Ruddlesden-Popper Ba2ZrO4 by DFT (PBE) -> lattice constant a 4.225 Å, lattice constant c 13.57 Å, density 5.895 g/cm³, mean distance to the nearest neighbour 2.273 Å, shortest distance from Zr to its first shell of neighbours 2.112 Å, longest distance from Zr to its first shell of neighbours 2.129 Å [experiment: a = 4.205, c = 13.587 Å (diffraction)]
Mg3SeTe2 (space group P3m1), +1% biaxial strain in the (0001) plane by DFT (PBEsol) -> lattice constant a 4.475 Å, lattice constant c 10.79 Å, density 3.611 g/cm³, mean distance to the nearest neighbour 2.685 Å, shortest distance from Mg to its first shell of neighbours 2.571 Å, longest distance from Mg to its first shell of neighbours 2.788 Å
IrNi3Ge2Si2 (space group Pm, #6), external pressure of 3 GPa by DFT (PBE) -> lattice constant a 5.359 Å, lattice constant b 3.395 Å, lattice constant c 5.883 Å, density 8.837 g/cm³, mean distance to the nearest neighbour 2.344 Å, mean distance from the Ir site to its 10 nearest neighbours 2.601 Å
Sc5In2N7 (space group I4/mmm, #139), (110) in-plane biaxial strain of +2% by DFT (PBE) -> lattice constant a 3.240 Å, lattice constant c 32.88 Å, density 5.317 g/cm³, mean distance to the nearest neighbour 2.251 Å, shortest distance from In to its first shell of neighbours 2.254 Å, longest distance from In to its first shell of neighbours 2.432 Å
Co8SiGe3 (space group P-6m2), at 7.5 GPa by r2SCAN meta-GGA -> lattice constant a 3.895 Å, lattice constant c 9.725 Å, density 9.325 g/cm³, mean distance to the nearest neighbour 2.300 Å, shortest distance from Ge to its first shell of neighbours 2.249 Å, longest distance from Ge to its first shell of neighbours 2.583 Å
Sn2GeTe3 (space group P-3m1, #164) by DFT-LDA -> lattice constant a 4.272 Å, lattice constant c 10.75 Å, density 6.769 g/cm³, mean distance to the nearest neighbour 3.024 Å, shortest distance from Te to its first shell of neighbours 2.951 Å, longest distance from Te to its first shell of neighbours 3.103 Å
AgIn (space group P3m1, #156), +0.8% [0001] uniaxial strain by r2SCAN meta-GGA -> lattice constant a 3.206 Å, lattice constant c 9.515 Å, density 8.731 g/cm³, mean distance to the nearest neighbour 2.914 Å, shortest distance from In to its first shell of neighbours 2.973 Å, longest distance from In to its first shell of neighbours 3.262 Å
trimanganese tetraoxide (space group Fd-3m, #227), external pressure of 8 GPa by DFT (PBEsol) -> lattice constant a 8.081 Å, density 5.760 g/cm³, mean distance to the nearest neighbour 1.920 Å, mean distance from the Mn site to its first shell of neighbours 1.926 Å [experiment: Mn3O4 (hausmannite, I41/amd) at ambient pressure: density = 4.7 g/cm³]
Bi2Os2O7 pyrochlore by r2SCAN meta-GGA -> lattice constant a 10.38 Å, density 10.82 g/cm³, mean distance to the nearest neighbour 2.071 Å
Pt2PdNiSi4 (space group Pm), at 12 GPa by DFT (PBE) -> lattice constant a 5.424 Å, lattice constant b 3.444 Å, lattice constant c 5.852 Å, density 10.14 g/cm³, mean distance to the nearest neighbour 2.359 Å, shortest distance from Pt to its first shell of neighbours 2.348 Å
cubic BTO (space group Pm-3m, #221) by DFT (PBE) -> lattice constant a 4.017 Å, density 5.973 g/cm³, mean distance to the nearest neighbour 2.175 Å, shortest distance from O to its first shell of neighbours 2.009 Å, longest distance from O to its first shell of neighbours 2.009 Å [experiment: a = 3.98 Å (E2_1 (perovskite type), listed as cubic, diffraction), density = 6.02 g/cm³ (cubic)]
IrNi3Si8 (space group R-3m, #166) by DFT (PBE) -> lattice constant a 3.909 Å, lattice constant c 38.12 Å, density 5.856 g/cm³, mean distance to the nearest neighbour 2.365 Å, shortest distance from Ir to its first shell of neighbours 2.432 Å, longest distance from Ir to its first shell of neighbours 2.472 Å